| Compound | Symmetry | Case | Functional | Remark | Result | observed |
|---|---|---|---|---|---|---|
| KGdS2 | R-3m | neutral Gd vacancy, 28-atom cell | r²SCAN | doubtful: the run may have ended in a false, metastable or unconverged electronic or spin state | net spin moment of the cell 44.85 μB | - |
| ordered KNa0.5Li0.5Te | P-4m2, No. 115 | neutral sodium-on-lithium antisite, vs. pure elements, 48 atoms/cell | HSE | doubtful: it includes the strain energy of another functional's geometry | defect formation energy 0.14 eV | - |
| HfTi2N2 | Immm, No. 71 | (100) surface, 4.6 Å thick | r²SCAN | - | surface energy 2.98 J/m2 | - |
| GaBNP | C2/m, No. 12 | two-dimensional (2D) nanosheet, 1 monolayer | r²SCAN+D3(BJ) | - | energy of formation -0.31 eV/atom | - |
| CuAlGe | F-43m, No. 216 | (110) surface, 10.1 Å thick | PET-MAD-S 1.6 (machine-learned potential) | - | surface energy 1.02 J/m2 | - |
| Cs2Li3I5 | C2/m | (010) surface, 4.7 Å film | LDA | - | ionization energy 6.05 eV | - |
| Ag2HgSnSe2Te2 | C2, No. 5 | - | HSE | - | computed widest gap near the Fermi level 0.381 eV; computed gap between filled and empty levels 0.381 eV | - |
| Mg2ZnNiO4 | Cmmm, No. 65 | - | GGA-PBEsol | not the ground state | energy of formation -1.88 eV/atom | - |
| Eu2H3Br | P-3m1, No. 164 | - | r²SCAN | - | net moment 2.33 μB/atom | - |
| Ca2PtO4 | Pbam, No. 55 | fluorine at the oxygen position (next to 2 Pt), on 1 of 16 sublattice sites | HSE | - | lattice constant a 5.761 Å; lattice constant b 9.517 Å; lattice constant c 3.244 Å; change in volume per atom 1.671 % | - |
| ReB2-type ruthenium diboride | - | - | WC | - | computed band gap 0.00 eV | RuB2 (orthorhombic layered, puckered boron honeycomb, Pmmn): band gap = 0 eV (metallic, no gap) |
| Hf2Sn2PtSe10 | Cm | sheet, 1 layer | HSE | - | ionization energy 6.19 eV | - |
| Te4O4SeS3 | Cm | - | r²SCAN+D3(BJ) | doubtful | mean electron mass 0.29 m_e | - |
| Cs3KRb2S6 | Imm2, No. 44 | - | MACE-MPA-0 (machine-learned potential) | - | bulk modulus 15 GPa | - |
| HfSbTe | C2/m, No. 12 | neutral antimony-site vacancy, vs. pure elements, 30 atoms/cell | GGA-PBEsol | - | defect formation energy 1.64 eV | - |
| barium pyroselenite (BaSe2O5) | C2/c, No. 15 | - | HSE06+D3 | - | volume 16.7 Å³/atom | - |
| NbPd7 | I4/mmm, No. 139 | (100) surface, 7.8 Å thick | HSE | - | computed band gap 0.00 eV | - |
| MgSc2ZrO | P4/mmm, No. 123 | neutral zirconium-site vacancy, 40-atom supercell | r²SCAN | - | density of states within about 0.4 eV of the Fermi level 0.660 states/eV per atom | - |
| Cu2Sn3 | R-3c, No. 167 | (0001) surface, 5.2 Å thick | BEEF-vdW | doubtful: it includes the strain energy of another functional's geometry | surface energy 0.63 J/m2 | - |
| ordered GeS0.125Se0.625Te0.25 | Pm, No. 6 | bismuth at the tellurium position (site 2 of 2), on 1 of 4 sublattice sites | LDA | - | substitution energy 1.15 eV | - |
| W3MoSe2Te6 | P3m1 | neutral He interstitial, 36-atom cell, from the pure elements | PET-OMat-S (machine-learned potential) | doubtful: it includes the strain energy of another functional's geometry | defect formation energy 37.80 eV | - |
| Zn3Al3Ga2 | R-3m | - | GGA-PBEsol | - | density of states within about 0.4 eV of the Fermi level 0.324 states/eV per atom; elastic constant C12 52.80 GPa; highest zone-centre vibration of the computed cell 303.6 cm⁻¹ | - |
| HfPd2Cu | I4/mmm, No. 139 | - | GGA-PBEsol | - | elastic constant C13 149.3 GPa; elastic constant C33 277.9 GPa; elastic constant C44 89.06 GPa; Poisson's ratio (Hill average) 0.328; longitudinal speed of sound in a polycrystal 4.751 km/s; transverse speed of sound in a polycrystal 2.403 km/s | - |
| Fr2NaFeCl6 | Fm-3m, No. 225 | (110) surface, 7.3 Å thick | r²SCAN | - | surface energy 0.23 J/m2 | - |